Calculations on ordered Ga₁.₅Al₀.₅NP (Cm) with DFT (PBEsol) yield a mean atomic volume of 15.2 Å³ per atom.
Calculations on InGaAsP (P-4m2) (2 + 2 superlattice) with PET-OMAD-S (machine-learned potential) yield a mean atomic volume of 24.0 Å³ per atom.
Calculations on NiPd (P-6m2) (3 + 3 superlattice) with MEAM (force field) yield a mean atomic volume of 13.1 Å³ per atom.
Calculations on ordered WSi₀.₅Ge₀.₅ (Pmm2) with PW91 yield a mean atomic volume of 15.8 Å³ per atom.
With DFT (PBE), we obtain for RuFe₂ (Fmmm) a mean atomic volume of 12.7 Å³ per atom.
With DFT (PBE), we obtain for CsCaBr₃ (P6₃/mmc) a mean atomic volume of 40.0 Å³ per atom.
Calculations on ordered Al₀.₅Ga₀.₅P₀.₇₅As₀.₂₅ (Amm2) (superlattice, 1/1 stacking) with PET-OMat-S (machine-learned potential) yield a mean atomic volume of 21.5 Å³ per atom.
With DFT (LDA), we obtain for ordered Sn₀.₅Ge₀.₅S₀.₂₅Se₀.₅Te₀.₂₅ (Pm) (superlattice, 4/4 stacking) a mean atomic volume of 24.1 Å³ per atom.
With PBE+D3(BJ), we obtain for 2H-WSSe a mean atomic volume of 18.6 Å³ per atom.
Calculations on ordered Ba₀.₅Sr₀.₅Cl₂ (P4/mmm) (superlattice, 1/1 stacking) with DFT (LDA) yield a mean atomic volume of 28.4 Å³ per atom.
With DFT (r2SCAN), we obtain for CoPdBiAs (Pmm2) a mean atomic volume of 18.1 Å³ per atom.
Calculations on Nb₄CNO₂ (R3̄m) (superlattice, 2/2 stacking) with DFT (PBEsol) yield a mean atomic volume of 11.1 Å³ per atom.
Calculations on ordered CdS₀.₅Se₀.₅ (P3m1) with PET-MAD-S 1.6 (machine-learned potential) yield a mean atomic volume of 27.0 Å³ per atom.
Calculations on ordered Ba₁.₅Sr₀.₅Bi (Immm) with DFT (PBE) yield a mean atomic volume of 45.0 Å³ per atom.
With DFT (PBEsol), we obtain for HfZrN (P4̄2₁m) (superlattice, 2/2 stacking) a mean atomic volume of 15.4 Å³ per atom.
Calculations on Ta2HfNbV2C4 (Pc) (2 + 2 superlattice) with DFT (r2SCAN) yield a mean atomic volume of 12.2 Å³ per atom.
With MACE-MPA-0 (machine-learned potential), we obtain for AlInGaP₃ (Pc) (superlattice, 2/2 stacking) a mean atomic volume of 22.7 Å³ per atom.
Calculations on ordered InSb₀.₅As₀.₅ (P3m1) (superlattice, 4/4 stacking) with SevenNet-0 (machine-learned potential) yield a mean atomic volume of 33.0 Å³ per atom.
With PET-OMat-S (machine-learned potential), we obtain for ordered Ta₁.₅Nb₁.₅Sb (R32) (superlattice, 1/1 stacking) a mean atomic volume of 18.8 Å³ per atom.
Calculations on NbMoSe₂S₂ (P6̄m2) (superlattice, 2/2 stacking) with DFT (LDA) yield a mean atomic volume of 18.9 Å³ per atom.
With PET-MAD-S 1.6 (machine-learned potential), we obtain for SiGeN2O (Cm) (1 + 1 superlattice) a mean atomic volume of 12.7 Å³ per atom.
With DFT (PBE), we obtain for InAl₂PAs₂ (Imm2) a mean atomic volume of 24.4 Å³ per atom.
With DFT (PBE), we obtain for ordered In₀.₅Al₀.₅P₀.₅Sb₀.₅ (P3m1) a mean atomic volume of 28.2 Å³ per atom.
Calculations on tausonite (SrTiO₃) with DFT (PBEsol) yield a mean atomic volume of 11.9 Å³ per atom. As measured, it has a volume of 11.91 Å³/atom (diffraction).
With DFT (r2SCAN), we obtain for PbTiN₂ (Ima2) a mean atomic volume of 16.0 Å³ per atom.
With PET-MAD-S 1.6+D3(BJ) (machine-learned potential), we obtain for HfSSe (P3m1) a mean atomic volume of 23.6 Å³ per atom.
With Stillinger-Weber (force field), we obtain for ordered Cd₀.₅Zn₀.₅Se (P6₃mc) a mean atomic volume of 25.1 Å³ per atom.
Calculations on CsSnClBr₂ (P4/mmm) with DFT (PBE) yield a mean atomic volume of 39.3 Å³ per atom.
Calculations on Al₂NP (P3m1) with DFT (PBE) yield a mean atomic volume of 15.2 Å³ per atom.
With PBE+D3(BJ), we obtain for ordered ZrSSe₀.₅Te₀.₅ (P3m1) a mean atomic volume of 24.5 Å³ per atom.
With PET-OMat-S (machine-learned potential), we obtain for Pd2SiGe (Pmc21) (1 + 1 superlattice) a mean atomic volume of 15.9 Å³ per atom.
Calculations on Co6AgIr (P-6m2) (1 + 1 superlattice) with DFT (PBE) yield a mean atomic volume of 12.2 Å³ per atom.